First-principles data

Crystal & Symmetry & Case & Method & Cell volume per atom [Å³/atom] & measured \\
\hline
Mo3WZr2N6 & P312, #149 & - & HSE06 & 10 & - \\
Rh3Zr & R-3m, #166 & - & mBEEF & 15 & Rh3Zr (Pm-3m): volume 15.14 Å³/atom (diffraction) \\
Ir7Mo & Fm-3m, #225 & - & HSE06 & 14 & - \\
ZnMgSeS & P1, #1 & -1.2% biaxial strain in the (001) plane & PBEsol & 22 & - \\
Cu2Sc2Ba3O5S2 & I4/mmm, #139 & - & SevenNet-0 (machine-learned potential) & 17 & - \\
Pt2TiZrSi2 & P-4m2, #115 & - & r2SCAN & 18 & - \\
HgSe & P42/mnm, #136 & - & Stillinger-Weber (force field) & 30 & HgSe (F-43m): volume 28.07 Å³/atom (diffraction) \\
BeCd2Hg2Se5 & I-4m2 & - & PBEsol & 26 & - \\
ZnSiN2 & R3m & at 3 GPa & CAM-B3LYP & 10 & - \\
In2MgPd3 & P-3m1, #164 & - & AM05 & 17 & - \\
Ti4Fe & I4/m & at 12 GPa & PET-OMat-S (machine-learned potential) & 14 & - \\
SnSi7 & Pmm2 & - & GFN1-xTB (tight binding) & 23 & - \\